First-principles data

rev-vdW-DF2 gives substitutional Nb on the W site in trigonal WMoS₂Te₂ [P3m1] (1 in 4) a lattice parameter a of 3.373 Å, a lattice parameter c of 13.18 Å, a ⟨d⟩ from the doped site to its 6 NNs of 2.613 Å and a ΔV/V (per-atom volumes) of 0.676 %.

PBE gives a sheet of Al2TeSe a lattice parameter a of 3.952 Å and an out-of-plane distance between the outermost atoms of 5.020 Å.

PBE+D3(BJ) gives substitutional S on the Se site (next to 3 Ti) in trigonal TiPtSe₄ [P-3m1] (1 in 16) a lattice parameter a of 3.629 Å, a lattice parameter c of 10.81 Å, a ⟨d⟩ from the doped site to its 3 NNs of 2.439 Å and a ΔV/V (per-atom volumes) of -0.584 %.

PBEsol predicts that substitutional Bi on the Te site in a sheet of HfSTe (1 in 12) has a lattice parameter a of 3.713 Å, an out-of-plane distance between the outermost atoms of 3.433 Å, a ⟨d⟩ from the doped site to its 3 NNs of 3.039 Å and an areal strain based on area per atom of -1.019 %.

PBE gives rhombohedral YScB₂O₆ [R-3] a lattice parameter a of 4.893 Å and a lattice parameter c of 16.07 Å.

r2SCAN predicts that substitutional Mo on the Nb site in trigonal Zr₂NbC₂N [P-3m1] (1 in 4) has a lattice parameter a of 3.253 Å, a lattice parameter c of 7.876 Å, a ⟨d⟩ from the doped site to its 6 NNs of 2.272 Å and a ΔV/V (per-atom volumes) of -0.710 %.

PBEsol predicts that Si substituting for Al (4-fold site) in Al2NP [R3m] (7.14% Si) has a lattice parameter a of 3.434 Å, a mean nearest-neighbor distance dNN of the dopant site of 1.809 Å and a ΔV/V (per-atom volumes) of -1.209 %.

PBE gives substitutional Pb on the Al site in trigonal In₂AlSb₃ [P3m1] (1 in 4) a lattice parameter a of 4.654 Å, a lattice parameter c of 11.33 Å, a ⟨d⟩ from the doped site to its 4 NNs of 3.014 Å and a ΔV/V (per-atom volumes) of 3.005 %.

PBEsol gives substitutional P on the Te site in cubic K₃SbTe₄ [I-43m] (1 in 16) a lattice parameter a of 8.357 Å, a mean nearest-neighbor distance dNN of the dopant site of 2.435 Å and a ΔV/V (per-atom volumes) of -1.561 %.

PBEsol predicts that orthorhombic Ga₂Al₃P₂As₃ [Imm2] has a lattice parameter a of 3.951 Å, a unit-cell parameter b of 3.952 Å, a lattice parameter c of 27.91 Å, a mass per unit volume of 3.865 g cm⁻³, a ⟨dNN⟩ of 2.413 Å and a smallest interatomic separation of 2.383 Å.

PBE gives InGa3As4 [Cm] a lattice parameter a of 7.169 Å, a unit-cell parameter b of 4.148 Å, a lattice parameter c of 13.78 Å, a mass per unit volume of 5.133 g cm⁻³, a ⟨dNN⟩ of 2.507 Å and an avg. distance from In to its 4 NNs of 2.621 Å.

r2SCAN+D3(BJ) predicts that substitutional Al on the Sn site (next to 3 S and 3 Se) in trigonal ordered SnS₁.₅Se₀.₅ [P3m1] (12.5% Al) has a lattice parameter a of 3.645 Å, a lattice parameter c of 12.19 Å, a ⟨d⟩ from the doped site to its 6 NNs of 2.524 Å and a ΔV/V (per-atom volumes) of -1.894 %.

As measured, ThPt2Si2 (P4/nmm) has a = 4.255, c = 9.784 Å (diffraction). r2SCAN predicts that tetragonal ThPt₂Si₂ [P4/nmm] has a lattice parameter a of 4.276 Å and a lattice parameter c of 9.804 Å.

r2SCAN predicts that triclinic ordered Ga₀.₂₅Al₀.₇₅P [P1] has a lattice parameter a of 3.867 Å, a unit-cell parameter b of 6.695 Å and a lattice parameter c of 6.696 Å.

r2SCAN gives Si3C [P-4m2] a lattice parameter a of 3.427 Å and a lattice parameter c of 5.000 Å.

PBE gives rhombohedral Li₂TaNbO₆ [R-3] a lattice parameter a of 5.210 Å, a lattice parameter c of 13.85 Å and a mass per unit volume of 5.870 g cm⁻³.

PBEsol predicts that substitutional C on the O site (next to 1 Li and 2 Os) in rhombohedral LiOs₂AgO₆ [R32] (1 in 24) has a lattice parameter a of 5.299 Å, a lattice parameter c of 13.19 Å, a ⟨d⟩ from the doped site to its 3 NNs of 2.068 Å and a ΔV/V (per-atom volumes) of 0.896 %.

r2SCAN gives tetragonal CrNbO₄ [I-4m2] a lattice parameter a of 3.899 Å, a lattice parameter c of 9.467 Å, a mass per unit volume of 4.820 g cm⁻³, a ⟨dNN⟩ of 1.979 Å and a smallest interatomic separation of 1.973 Å.

Measurements on Bi4Se3 (R-3m) find a = 4.27, c = 40 Å (hexagonal axes, R-3m, single crystal, X-ray diffraction). PBE+D3(BJ) gives laitakarite (Bi₄Se₃) [R-3m] a lattice parameter a of 4.282 Å and a lattice parameter c of 39.41 Å.

r2SCAN+D3(BJ) gives orthorhombic NbW₃Se₈ [Pmm2] a lattice parameter a of 3.339 Å, a unit-cell parameter b of 12.94 Å and a lattice parameter c of 5.786 Å.

PBEsol gives InAlNSb [P3m1] a lattice parameter a of 3.869 Å, a lattice parameter c of 6.590 Å, a mass per unit volume of 5.396 g cm⁻³, a ⟨dNN⟩ of 2.156 Å and a smallest interatomic separation of 1.861 Å.

r2SCAN predicts that substitutional Ta on the Ti site in orthorhombic TiNbGe₂ [Cmmm] (25% Ta) has a lattice parameter a of 3.631 Å, a unit-cell parameter b of 4.775 Å, a lattice parameter c of 7.612 Å, a ⟨d⟩ from the doped site to its 4 NNs of 2.629 Å and a ΔV/V (per-atom volumes) of 0.559 %.

PBEsol gives TaNb2N3 [P-6m2] a lattice parameter a of 2.931 Å, a lattice parameter c of 8.588 Å, a mass per unit volume of 10.62 g cm⁻³, a ⟨dNN⟩ of 2.213 Å and a smallest interatomic separation of 2.211 Å.

PBEsol predicts that substitutional N on the O site in hexagonal GeO₂ (16.7% N) has a lattice parameter a of 4.908 Å, a lattice parameter c of 5.689 Å, a ⟨d⟩ from the doped site to its 2 NNs of 1.851 Å and a ΔV/V (per-atom volumes) of -0.264 %.

As measured, IrTe2 (P-3m1) has a = 3.933, c = 5.39 Å (shuangfengite) and a density of 10.3 g/cm³ (X-ray density). PBE gives 1T-IrTe₂ a lattice parameter a of 3.984 Å, a lattice parameter c of 5.534 Å, a mass per unit volume of 9.767 g cm⁻³, a ⟨dNN⟩ of 2.676 Å and a smallest interatomic separation of 2.676 Å.

PBE predicts that D03 Fe₃Co has a lattice parameter a of 5.708 Å, a mass per unit volume of 8.088 g cm⁻³, a ⟨dNN⟩ of 2.472 Å and a smallest interatomic separation of 2.472 Å.

PBEsol predicts that W2Nb2AsP3 [Fmm2] has a lattice parameter a of 6.538 Å, a unit-cell parameter b of 6.562 Å and a lattice parameter c of 11.38 Å.

PBEsol gives P substituting for O (site 5 of 8) in HfTi3O8 [Pm] (1 in 16) a lattice parameter a of 5.839 Å, a unit-cell parameter b of 3.723 Å, a lattice parameter c of 9.448 Å, a ⟨d⟩ from the doped site to its 3 NNs of 2.636 Å and a ΔV/V (per-atom volumes) of -1.906 %.

r2SCAN gives Mg substituting for Na (site 3 of 4) in Na4FeO4 [P-1] (12.5% Mg) a lattice parameter a of 5.759 Å, a unit-cell parameter b of 5.554 Å, a lattice parameter c of 8.269 Å, a ⟨d⟩ from the doped site to its 5 NNs of 2.082 Å and a ΔV/V (per-atom volumes) of -2.017 %.

PBEsol predicts that SnGe [P3m1] has a lattice parameter a of 4.316 Å, a lattice parameter c of 10.72 Å, a mass per unit volume of 5.514 g cm⁻³, a ⟨dNN⟩ of 2.624 Å and a d_min (non-H atoms only) of 2.588 Å.

PBE predicts that Nb substituting for Zr (site 1 of 2) in HfZr3O8 [I-42m] (1 in 6) has a lattice parameter a of 5.112 Å, a lattice parameter c of 10.56 Å, a ⟨d⟩ from the doped site to its 4 NNs of 2.008 Å and a ΔV/V (per-atom volumes) of 0.080 %.

PBE predicts that rhombohedral ordered Al₀.₅Ga₀.₅F₃ [R-3] has a lattice parameter a of 5.067 Å and a lattice parameter c of 12.95 Å.